Computed values

BaSr3Zr4O12 (#38) / PBEsol / atomic volume: 14 Å³ per atom
Sc8Ge4P (#166), under 5 GPa pressure / MACE-MPA-0 (machine-learned potential) / atomic volume: 20 Å³ per atom
Mo3Al4 (#139) / SevenNet-l3i5 (machine-learned potential) / atomic volume: 15 Å³ per atom
YScN2 (C2) / LDA / atomic volume: 13 Å³ per atom
Hg3ZnS3Te (#6) / MACE-MPA-0 (machine-learned potential) / atomic volume: 28 Å³ per atom
CsLaAs (Imm2) / PBEsol / atomic volume: 34 Å³ per atom
CoNiSi2 (Pmc21), +1% biaxial strain in the (001) plane / PET-OMat-S (machine-learned potential) / atomic volume: 12 Å³ per atom
Zn2SeTe (Pmmn) / OFR2 / atomic volume: 21 Å³ per atom
NiRhAl4 (#65) / r²SCAN / atomic volume: 14 Å³ per atom
MgAg4As2 (#166) / r²SCAN / atomic volume: 18 Å³ per atom
Ru2B3 (#194), under biaxial strain of +2% in the (11-20) plane / PET-MAD-S 1.6 (machine-learned potential) / atomic volume: 10 Å³ per atom [measured: unstrained Ru2B3 (P63/mmc): volume = 9.36 Å³/atom (diffraction)]
MgIn2CdCl6 (#146) / r²SCAN / atomic volume: 26 Å³ per atom
BaBiTe2F (C2/m) / optB88-vdW / atomic volume: 33 Å³ per atom
Sn2Ge5Se7 (R-3m), +3% biaxial strain in the (0001) plane / PBEsol / atomic volume: 24 Å³ per atom
Ti2Nb4Mo8AlAg (C2/m), +0.8% uniaxial strain along [100] / MACE-MPA-0 (machine-learned potential) / atomic volume: 17 Å³ per atom
Hg4PbSe2Te3 (R3m) / MACE-MPA-0 (machine-learned potential) / atomic volume: 37 Å³ per atom
NaHg (R-3m) / PET-OMAD-S (machine-learned potential) / atomic volume: 25 Å³ per atom [measured: NaHg (Cmcm): volume = 25.26 Å³/atom (diffraction)]
Zr3TiO8 (#215), under 2.5 GPa pressure / PBEsol / atomic volume: 11 Å³ per atom
ZnIn3AsSe4 (#1), P1 site ordering, fraction of unlike pairs = 44% / HSE06 / atomic volume: 28 Å³ per atom
Hf2Ti2Cr3N7 (#160), under 12 GPa pressure / MACE-MPA-0 (machine-learned potential) / atomic volume: 9 Å³ per atom
InGaWO6 (P-31c), -0.5% uniaxial strain along [0001] / PET-MAD-S 1.6 (machine-learned potential) / atomic volume: 11 Å³ per atom
VFe8 (#139), under biaxial strain of -0.75% in the (001) plane / MACE-MPA-0 (machine-learned potential) / atomic volume: 12 Å³ per atom
Ti2ZnN MAX phase / vdW-DF / atomic volume: 14 Å³ per atom
Ta2SiSeTe (#156), +2% [1-100] uniaxial strain / r2SCAN+D3(BJ) / atomic volume: 22 Å³ per atom
Sc4ZrAg (#123), under biaxial strain of +2.4% in the (001) plane / r²SCAN / atomic volume: 24 Å³ per atom
Hf4Pd4TlInSb2 (I-4) / PBEsol / atomic volume: 21 Å³ per atom
MgLa2TaO6 (#148), under biaxial strain of -2% in the (11-20) plane / PET-MAD-S 1.6 (machine-learned potential) / atomic volume: 12 Å³ per atom
Hf2Ir2Co2InSn (#115) / PBEsol / atomic volume: 16 Å³ per atom
CrRu8 (#139) / r²SCAN / atomic volume: 13 Å³ per atom
KV2Br6 (#162), ferromagnetically ordered / r²SCAN / atomic volume: 31 Å³ per atom
Sc5AlTe4 (#87), under 0.5 GPa pressure / BEEF-vdW / atomic volume: 25 Å³ per atom
Ti5CrMn6 (#71), -3% [010] uniaxial strain / MACE-MPA-0 (machine-learned potential) / atomic volume: 13 Å³ per atom